formula & space group & case & method & remark & result & measured \\
\hline
CsCl-type TlI & Pm-3m & - & r²SCAN+rVV10 & - & volumetric mass density 7.50 g cm⁻³; energy above the convex hull of competing phases 9 meV/atom; cohesive energy 2.62 eV atom⁻¹ & density = 7.45 g/cm³ (red cubic), cohesive energy = 98.9 kcal/mol (CsCl type) \\
cesium dichloroiodide & R$\bar{3}$m, no. 166 & - & DD-r²SCANH with spin-orbit coupling & - & calculated VBM–CBM gap 4.42 eV & - \\
NaAlSiO$_{4}$ & I$\bar{4}$, no. 82 & - & PBEsol & - & atomic volume 13.3 Å³ per atom & NaAlSiO4 (P32): volume = 13.44 Å³/atom (300 K, diffraction) \\
RbAuH$_{2}$ & I4/mcm, no. 140 & - & r²SCAN with spin-orbit coupling & - & r2SCAN+SOC band gap 1.55 eV & - \\
CuZnTeI & R3m & - & HSE06 & - & calculated VBM–CBM gap 2.30 eV & - \\
KOsAs & P4/nmm & - & r²SCAN+rVV10 & - & formation energy per atom -0.17 eV atom⁻¹ & - \\
ordered K$_{0.5}$Na$_{0.5}$Cl & Imma, no. 74 & - & r2SCAN & - & electronic dielectric constant 2.35 & - \\
zinc phosphorus triselenide & R$\bar{3}$, no. 148 & - & HSE06 & - & calculated minimum direct energy gap 2.37 eV & - \\
NaAg$_{2}$Pr$_{3}$Br$_{12}$ & P3, no. 143 & - & r²SCAN+rVV10 & 4f moments left out & magnetic moment per atom 0.00 μ_B/atom & - \\
SrTlPb$_{2}$ & P4/mmm, no. 123 & wavelength: 532, thickness: 10 & PBEsol, for the best-conducting or the mean polarisation & - & energy of the lowest-lying plasmon mode for the most conducting or the mean polarization 10.76 eV & - \\
SrLuReH$_{6}$ & F$\bar{4}$3m, no. 216 & - & HSE06 & - & calculated VBM–CBM gap 3.02 eV & - \\
TiO(SeO3) & P21/c & - & HSE06, of the electrons alone, at long wavelengths & - & Δn 0.162; refractive index 1.972 & - \\
KGeAs & R3m, no. 160 & - & HSE06 & - & calculated VBM–CBM gap 1.08 eV & - \\
Li$_{11}$Ge$_{2}$Si$_{2}$ & C2/m, no. 12 & - & r2SCAN & - & formation energy per atom -0.31 eV atom⁻¹ & - \\
CaLa4Ti4O15 & P-3c1 & (0001) surface & r2SCAN & - & specific surface energy 0.92 J m⁻² & - \\
BiB$_{3}$S$_{6}$ & P$\bar{6}$c2, no. 188 & - & r²SCAN+rVV10 & without LO-TO splitting & ω$_{max}$(Γ) 980 cm⁻¹ & - \\
ZnSb2O3Cl2 & R32 & - & r²SCAN+D4 & - & magnetic moment per atom 0.00 μ_B/atom & - \\
RbNaCrO4 & Cmcm & - & r²SCAN+rVV10 & - & volumetric mass density 3.32 g cm⁻³; cohesive energy 4.55 eV atom⁻¹ & - \\
hafnium monosulfide & P6$_{3}$/mmc, no. 194 & - & r2SCAN & - & volumetric mass density 10.31 g cm⁻³; cohesive energy 6.20 eV atom⁻¹; D(E$_{F}$) 0.326 per eV per atom & - \\
cubic MgCuAu₂ & Fm3̄m & - & r2SCAN & - & formation energy per atom -0.34 eV atom⁻¹ & - \\
Cs$_{3}$Ta$_{3}$O$_{6}$(BO$_{3}$)$_{2}$ & P31m, no. 157 & - & HSE06 & - & calculated VBM–CBM gap 4.17 eV & - \\
strontium metaniobate & Pbcn, no. 60 & gap: G0W0 & the Bethe-Salpeter equation (on r²SCAN's bands, from G0W0's gap) & - & calculated E$_{opt}$ (lowest bright exciton, QP gap from G0W0) 4.84 eV & - \\
LiNi2Be & Fm-3m & - & r2SCAN & - & volumetric mass density 5.93 g cm⁻³; energy above the convex hull of competing phases 94 meV/atom; cohesive energy 3.81 eV atom⁻¹; D(E$_{F}$) 0.37 per eV per atom & - \\
SrSn$_{2}$N$_{2}$ & R3m, no. 160 & - & r2SCAN & - & calculated VBM–CBM gap 1.28 eV & - \\
Pb3(CN2)S2 & C2/m & gap: HSE06, wavelength: 589, thickness: 500 & r²SCAN+rVV10 with independent particles and HSE06's gap, at 589 nm & - & refractive index n at 589 nm (below the direct band gap) 3.32; birefringence Δn at 589 nm for a photon energy below the direct gap 0.555 & - \\
WRe$_{4}$N & P3m1, no. 156 & - & r2SCAN & - & formation energy per atom -0.10 eV atom⁻¹ & - \\
ZrCuSi2 & P4/nmm & - & r²SCAN+rVV10 & - & volumetric mass density 5.70 g cm⁻³; energy above the convex hull of competing phases 24 meV/atom; cohesive energy 5.49 eV atom⁻¹; D(E$_{F}$) 0.36 per eV per atom & - \\
CaCuGa & Imm2, no. 44 & - & r2SCAN & - & electrical resistivity at 300 K 24.3 μΩ cm & - \\
HfTiRe & I4mm, no. 107 & - & r2SCAN & - & volumetric mass density 12.92 g cm⁻³; energy above the convex hull of competing phases 104 meV/atom; cohesive energy 6.47 eV atom⁻¹; D(E$_{F}$) 0.53 per eV per atom & - \\
K2BiH & Cmcm & - & G0W0 from r²SCAN (with r²SCAN's spin-orbit coupling added) & - & calculated minimum direct band gap (G0W0+SOC) 1.66 eV; calculated minimum direct gap minus fundamental gap from G0W0 with spin-orbit coupling 0.00 eV & - \\
rhombohedral CaSnN₂ & R3̄m & - & r2SCAN & - & ε$_{∞}$ (r2SCAN) 6.60 & - \\
AlP$_{2}$ & Pa$\bar{3}$, no. 205 & - & PBEsol & - & logarithmic average phonon frequency ω$_{log}$ 23.5 meV; London magnetic penetration depth of the defect-free crystal 53 nm; superconducting coherence length in the clean limit 172 nm; superconducting gap anisotropy on the Fermi surface 16 %; λ × mean-squared phonon energy 467 meV² & - \\